Calculated properties

When Y6AlGaN2 (Fm-3m) (+2.25% shear strain between [110] and [001]) is calculated with DFT-HSE06, the theoretical electronic band gap is 0.0 eV.

When NiCu3Ag2 (P-3m1) (+2% uniaxial strain along [0001]) is calculated with DFT-PBEsol, the lowest Γ-point phonon frequency excluding acoustic modes (imaginary reported as negative) is 45.79 cm-1.

We ran SevenNet-0 (machine-learned potential) on SnSrBaO4 (Cmcm, No. 63) and found that its volume is 16 Å^3/atom.

We ran AM05 on NbLaBa2O6 (C2/m, No. 12) and found that its volume is 16 Å^3/atom. In experiments on it, the volume is 16.10 Å³/atom (diffraction).

When Ti3ZrB2S2 (P3m1, No. 156) is calculated with DFT-r2SCAN, the volume is 14 Å^3/atom.

We ran DFT-PBEsol on ZnMg3Ge2O8 (R-3m, No. 166) (remark: doubtful) and found that its orientationally averaged effective hole mass (harmonic average) is 1.380 m₀.

We ran GAM on AgCdZrHf (P4mm, No. 99) and found that its density of states within about 0.2 eV of the Fermi energy is 0.477 states/eV per atom, its average band velocity magnitude at E_F is 4.635 10⁵ m/s, its direction-averaged Drude plasma frequency is 3.823 eV, its ω_p (basal plane) is 3.848 eV, its Drude plasma energy ħω_p along the c axis is 3.775 eV and its mean ρ_0 × λ over crystal directions is 18.17 10⁻¹⁶ Ω m².

We ran DFT-r2SCAN on Ti3Al (P63/mmc) and found that its stiffness matrix element C44 is 66.09 GPa, its ν_H is 0.279, its longitudinal wave velocity of the polycrystalline aggregate is 6.937 km s⁻¹, its v_t (polycrystal) is 3.843 km s⁻¹ and its Debye temperature from elastic constants is 500.1 K. As measured, it has a C44 of 64.1 GPa (single crystal, rectangular parallelepiped resonance), a Poisson's ratio of 0.31 (polycrystal, 298 K) and a Debye temperature of 495 K (polycrystal, calorimetric, specific heat).